DFT results

We ran DFT-PBE on PbSn4 (I-4m2) (remark: doubtful) and found that its density of states N(E) averaged over approximately E_F ± 0.2 eV is 0.139 states/eV per atom. When Fe3Ni3Se8 (C2/m, #12) (-4.5% biaxial strain in the (001) plane, other dimensions held) is calculated with DFT (LDA) (remark: doubtful), the strain energy E_s is 61.34 meV per atom. When IrSi2 (Fm-3m, #225) (+2.4% uniaxial strain along [001]) is calculated with PET-OMAD-S (machine-learned potential) (remark: without LO-TO splitting), the maximum zone-center phonon frequency (no LO-TO splitting) is 310 1/cm. When ordered Hf0.5Ti0.5O2 (Pc, #7) is calculated with SevenNet-0 (machine-learned potential), the volume per atom is 11.0 Å3/atom. We ran DFT-PBE on Ta3W2C5 (I4/mmm) and found that its lattice constant a is 3.137 Å, its c-axis lattice parameter is 22.24 Å, its ρ is 14.73 g/cm³, its average distance from each atom to its closest neighbor is 2.208 Å, its min. W–1NN distance is 2.218 Å and its maximum first-shell bond length around tungsten is 2.235 Å. We ran MACE-MPA-0 (machine-learned potential) on Ag (Im-3m) and found that its C11 is 76.22 GPa, its C12 is 81.27 GPa and its C44 is 56.65 GPa. We ran SevenNet-l3i5 (machine-learned potential) on Bi2CdMg2 (P-3m1, #164) and found that its C11 is 28.36 GPa, its C12 is 41.46 GPa, its C13 is 29.90 GPa, its C33 is 55.06 GPa and its C44 is -8.51 GPa. We ran vdW-DF2 on K3Sb (P63/mmc) (at 1 GPa) and found that its volume per atom is 41.5 Å3/atom. Experimentally, K3Sb (P63/mmc) at ambient pressure has a volume of 42.02 Å³/atom (diffraction). We ran HSE06@PBE on ordered Cs0.5Rb0.5SnCl3 (P4/mmm, #123) and found that its theoretical electronic band gap is 1.50 eV. When Ba2O6SnTi (P4/mmm, #123) (at 10 GPa) is calculated with PET-MAD-S 1.6 (machine-learned potential), the volume per atom is 12.7 Å3/atom. We ran DFT-PBE on ordered Hf0.25Zr0.5Ti0.25O2 (Cmmm, #65) (-1% biaxial strain in the (001) plane) and found that its strain energy E_s is 2.849 meV per atom and its half-trace of the in-plane stress tensor (compression negative) is -3.440 GPa. We ran DFT-PBE on zircon-type LuVO4 (I41/amd) (remark: without LO-TO splitting) and found that its maximum zone-center phonon frequency (no LO-TO splitting) is 885 1/cm. In experiments on it, the highest zone-centre phonon is 900 cm⁻¹ (single crystal, polarized micro-Raman spectroscopy).